DFT results

Li2VF6 (P4_2/mnm); HSE06; calculated band gap Eg: 3.44 eV
Ga4AsP3 (P-43m), (1 1 0)-oriented surface; r2SCAN+rVV10; specific surface energy: 1.00 J/m2
Li31Zr16N31 (Cm); r2SCAN; E_form: -1.27 eV per atom
BaAgTeF (P4/nmm), F vacancy; the study of a defect in DD-RSH-CAM (with r2SCAN+rVV10's lattice and size correction); donor level below the CBM (DD-RSH-CAM): 1.18 eV; defect acceptor ionization energy EA − EV from DD-RSH-CAM: 3.01 eV; depth of the deepest anion vacancy level from the nearest band edge (DD-RSH-CAM): 1.18 eV
Li8Ga2As2S3 (P-3m1); HSE06; calculated min. direct gap: 1.77 eV; bandgap calculated with spin–orbit coupling (SOC): 1.71 eV
GeSi9 (I-4); r2SCAN; shear elastic modulus: 68 GPa; Young's modulus: 164 GPa
Sc2TaPd9 (P4/mmm); r2SCAN; V/N: 15.5 A^3/atom
ZnHfTe (P4/nmm); PBEsol; shear elastic modulus: 34 GPa; Young's modulus: 92 GPa
PdO2 (C2/m); HSE06; calculated band gap Eg: 2.26 eV
Cs4PtSn9 (P2/c); r2SCAN+rVV10; mass per unit volume: 4.80 g/cm³; formation energy with respect to competing phases: 45 meV per atom; crystal binding energy relative to isolated atoms: 3.22 eV per atom
Ru9Zn7Sb8 (Fm-3m); r2SCAN; V/N: 17.6 A^3/atom; vs experiment: volume = 17.58 Å³/atom (293 K, diffraction)
Sc3Ti13C8 (R-3m); r2SCAN; bulk modulus K: 133 GPa
wolframite-type InNbO4, (1 1 -1)-oriented surface; r2SCAN; specific surface energy: 0.99 J/m2
Cu2NiFeS4 (P-42m), neutral Cu vacancy, Cu-rich; r2SCAN; E_f: 1.35 eV
Rb2SrF4 (Pbam), (221) surface; r2SCAN+rVV10; specific surface energy: 0.48 J/m2
Sb5Se5S2 (C2/m), (0 0 1)-oriented surface; r2SCAN+rVV10; specific surface energy: 0.24 J/m2
Ag2V2O7 (C2/c); r2SCAN+U; shear elastic modulus: 18 GPa; Young's modulus: 48 GPa
Y2Th4SnSe12 (C2/m); r2SCAN; E_form: -1.83 eV per atom
Pb4PtIr3O14 (Pmna), neutral O vacancy defect; r2SCAN; change in net magnetic moment per vacancy: 0.00 μB
CaO (P6_3/mmc); HSE06; E_form: -2.91 eV per atom; vs experiment: CaO (cubic, Fm-3m): formation enthalpy = -634.9 kJ/mol, or -3.29 eV/atom (298 K)
GdAg4Ir3(SO4)8 (C2/m), (0 0 1)-oriented surface; r2SCAN; specific surface energy: 0.37 J/m2
PbO (Pnma); r2SCAN+rVV10; magnetic moment per atom: 0.00 μ_B/atom
Lu6Bi9MgTe24 (R3m); r2SCAN+rVV10; bulk modulus K: 28 GPa
HfTi2C2As (P63/mmc), rich: C; r2SCAN; surface energy of the easiest face's energetically favored termination at the upper limit of the C chemical potential: 1.87 J/m2; C-rich-limit work function ϕ of the energetically favoured termination of the easiest-to-form face: 4.30 eV
OsIrSiP7 (Pc); r2SCAN; mass per unit volume: 6.62 g/cm³; formation energy with respect to competing phases: 49 meV per atom; crystal binding energy relative to isolated atoms: 4.87 eV per atom
Mg26ZnS27 (F-43m); r2SCAN, averaged at 300 K, over all directions; mean hole effective mass mh*: 2.14 m_e
OsIr2 (Immm); r2SCAN; magnetic moment per atom: 0.00 μ_B/atom
MgSiTeO6 (P312); r2SCAN; bulk modulus K: 149 GPa
Y2Sc2O4(OH)2Se (Amm2); vdW-DF-cx; mass per unit volume: 4.28 g/cm³
LaGd5Al6O18 (P321); r2SCAN; V/N: 10.4 A^3/atom
In6AlAs7 (R3); r2SCAN+rVV10; bulk modulus K: 62 GPa
ScAu2Al (Cmcm); r2SCAN; bulk modulus K: 119 GPa